Calculations on Li2BiNbO6 in R3 with GW (G0W0 from PBE) yield a calculated band gap of 2.4 eV.
With vdW-DF, we obtain for Nb2CSi in #59 (fixed Hf2CSi cell) a density of states within about 0.2 eV of the Fermi level of 0.566 states/eV per atom.
Calculations on h-boron nitride in #194 with rev-vdW-DF2 yield a formation energy of -1.4 eV/atom. When BN (P63/mmc) is measured, the formation enthalpy is -250.7 kJ/mol (powder, 298.15 K, fluorine bomb calorimetry).
With PBE, we obtain for Mg2SnSiO6 in #146 (under biaxial strain of +3% in the (0001) plane, other dimensions fixed) a lowest optical phonon at the zone centre (negative if imaginary) of 171.6 cm⁻¹, a mean electronic relative permittivity of 3.724, a long-wavelength refractive index (mean over directions) of 1.930 and a birefringence (extraordinary less ordinary index) of -0.136.
With PBE, we obtain for zinc telluride (ZnTe) in #216 (ε_biax = -1% in the (110) plane) (remark: without LO-TO splitting) a highest zone-center phonon frequency of 174 cm-1. As measured, unstrained ZnTe (zinc blende, F-43m) has a highest zone-centre phonon of 177 cm⁻¹ (single crystal, 300 K, off-resonance Raman).
Calculations on MoIr in #164 with optB88-vdW yield a density of states within about 0.2 eV of the Fermi level of 0.946 states/eV per atom.
Calculations on TiSiC2 in #160 with PBEsol yield a lattice constant a of 3.169 Å, a lattice constant c of 15.99 Å, a density of 3.580 g/cm³, a mean distance to the nearest neighbour of 1.928 Å, a shortest distance from Ti to its first shell of neighbours of 1.991 Å and a longest distance from Ti to its first shell of neighbours of 2.068 Å.
With PBEsol, we obtain for PbSi3CGe3 in #25 (under biaxial strain of +2% in the (100) plane, other dimensions fixed) a mean distance to the nearest neighbour of 2.248 Å, a shortest distance from C to its first shell of neighbours of 1.958 Å and a longest distance from C to its first shell of neighbours of 2.055 Å.
Calculations on Fe2NF2Cl in #47 with PBEsol (remark: not the ground state) yield a formation energy of -0.9 eV/atom.
With PET-MAD-S 1.6 (machine-learned potential), we obtain for Cs2Rb2Cl3Br in P4mm a formation energy of -2.2 eV/atom.
Calculations on WTiSeTe3 in P3m1 (at 2 GPa) with rev-vdW-DF2 yield a lattice constant a of 3.540 Å, a lattice constant c of 13.14 Å, a density of 8.075 g/cm³, a mean distance to the nearest neighbour of 2.674 Å, a shortest distance from Te to its first shell of neighbours of 2.729 Å and a longest distance from Te to its first shell of neighbours of 2.777 Å.
Calculations on Mg2HgSeTe2 in #156 with PBEsol yield a calculated smallest direct gap of 0.617 eV.